| compound | symmetry | case | measured | theory | remark | result |
|---|---|---|---|---|---|---|
| beta-titanium trichloride | - | in the ZrCl3 lattice | - | PBE+D3(BJ) | - | net moment 0.04 μB per atom |
| WGe2SiO8 | Cmm2 | - | - | LDA | - | density of states within about 0.4 eV of the Fermi level 0.242 states/eV per atom; shear modulus (Hill average) 139.9 GPa; Young's modulus (Hill average) 345.3 GPa |
| Au3Cd2 | C2/m | - | - | LDA (VWN) | - | density of states within about 0.2 eV of the Fermi level 0.270 states/eV per atom |
| ordered Ba0.5Sr0.5HfO3 | Imm2 | shear strain of +3.38% between the [100] and [010] directions | - | HSE06@PBE | - | theoretical band gap 5.54 eV |
| SnSeTe | - | sheet, +2.4% biaxial strain in its plane | - | LDA | without LO-TO splitting | top optical phonon 213 cm⁻¹ |
| L12 Pt3In | - | - | - | PBE | - | density of states within about 0.2 eV of the Fermi level 0.778 states/eV per atom; mean Fermi velocity 3.844 10⁵ m/s; shear modulus (Hill average) 64.49 GPa; Young's modulus (Hill average) 174.4 GPa; elastic constant C11 257.2 GPa; elastic constant C12 166.9 GPa |
| Al3PAs2 | Imm2 | - | - | r²SCAN+rVV10 | doubtful | mean electron mass 0.31 electron masses |
| ordered HgSe0.75S0.25 | P-43m | -2.4% biaxial strain parallel to (001) | - | PBE+D3(BJ) | - | volume 28.5 Å³ per atom |
| H | I4/mmm | +1.2% uniaxial strain along [001] | H2 (solid, P63/mmc): optical gap 10.9 eV (electronic excitation threshold at zero pressure) | GW (G0W0@LDA) | - | theoretical smallest direct gap 15.22 eV |
| SrPbRu2O6 | I-42m | - | - | r2SCAN | - | net moment 0.40 μB per atom |
| corundum-type Mn2O3 | R-3c | - | Mn2O3 (Pbca): ordered moment 4.2 μB (for Mn, 2 K, neutron powder diffraction) | WC | - | density of states within about 0.2 eV of the Fermi level 0.596 states/eV per atom; largest spin moment on one atom 3.375 μB |
| PbZnO2 | P4mm | +2.4% [110] uniaxial strain | - | mBJ | doubtful | mean electron mass 0.76 electron masses |
| 2H-silicon carbide | - | starting from the wurtzite structure | - | MEAM (force field) | - | energy relative to the P3m1 structure 4.74 meV/atom |
| bcc sodium | - | - | bulk modulus 6.3 GPa (bcc) | WC | - | bulk modulus 8 GPa |
| ZrMn4Al8 | I4/mmm | - | - | r2SCAN | - | density of states within about 0.4 eV of the Fermi level 0.566 states/eV per atom |
| niobium pentoxide | P2_1/m | -1.2% [100] uniaxial strain | - | PBE+D3(BJ) | - | longest distance from O to its first shell of neighbours 2.197 Å; mean transverse strain 0.338 % |
| ordered RuSn0.5Si0.5 | P-6m2 | in the Fe2SnSi lattice | - | revTPSS | - | density of states within about 0.4 eV of the Fermi level 1.056 states/eV per atom |
| ordered Hg0.25Zn0.75S | P-4m2 | -2.4% biaxial strain parallel to (001) | - | PBEsol | without LO-TO splitting | top optical phonon 333 cm⁻¹ |
| Li2CoTiO4 | C2/m | - | - | r2SCAN | - | largest spin moment on one atom 2.554 μB |
| CdB2CSn | Ima2 | at p = 9 GPa | - | PBE | - | volume 14.5 Å³ per atom |
| ordered Ge0.75Sn0.25 | P6_3mc | - | - | PBE+D2 | doubtful: it includes the strain energy of another functional's geometry | energy of formation 0.07 eV per atom |
| ordered Ga0.5Al0.5Sb | P3m1 | - | - | PBE | - | shear modulus (Hill average) 28.00 GPa; Young's modulus (Hill average) 70.00 GPa; elastic constant C11 88.26 GPa; elastic constant C12 29.65 GPa; elastic constant C13 20.62 GPa; elastic constant C33 101.9 GPa |
| TaVN2 | P-6 | +2% biaxial strain parallel to (0001) | - | PBE | - | volume 11.0 Å³ per atom |
| BiTeCl | P63mc | - | - | PET-MAD-S 1.6+D3(BJ) (machine-learned potential) | - | volume 32.8 Å³ per atom |